Calculated properties

1. Ir$_3$Cu$_4$Al$_3$ (100) surface [P2/m, #10], 22.5 Å thick film: r2SCAN calculated VBM–CBM gap 0.00 eV
2. FeSbSe [P21/c], (010) surface, 12.1 Å film: r2SCAN+rVV10 calculated smallest direct gap 0.465 eV
3. Zn$_3$S$_2$Se [P31m, #157]: r2SCAN volume per atom 20.6 Å3/atom
4. TiAl5 [C2/m]: MACE-MPA-0 (machine-learned potential) formation energy -0.18 eV per atom
5. LaRhGa (11$\bar{2}$0) surface [P6$_3$/mmc, #194], 4.4 Å thick film: HSE06 (remark: doubtful: it includes the strain energy of another functional's geometry) surface energy per unit area 1.00 J/m2
6. Hf$_2$Co$_6$B [Fm$\bar{3}$m, #225]: PBEsol formation energy -0.46 eV per atom
7. YAB (YAl$_3$B$_4$O$_{12}$), $\mathrm{Zn_{Al}}$, on 1 of 6 sublattice sites: HSE06 calculated width of the largest electronic gap close to E$_F$ 6.389 eV, calculated energy gap between occupied and unoccupied states 0.357 eV, total magnetic moment per cell 1 μB, largest local spin magnetic moment μ$_{spin}$ 0.215 μB; vs expt.: undoped YAl3B4O12 (R32): optical gap = 7.29 eV (vacuum-ultraviolet transmission cutoff)
8. Ti2MoAlC2 [P63mc], neutral Al-on-Ti antisite (3-fold site), 48-atom cell: r2SCAN mean radial shift ⟨Δr⟩ of the defect's first neighbours (negative if inward) 0.018 Å, displacement d$_{max}$ of the most displaced host atom 0.034 Å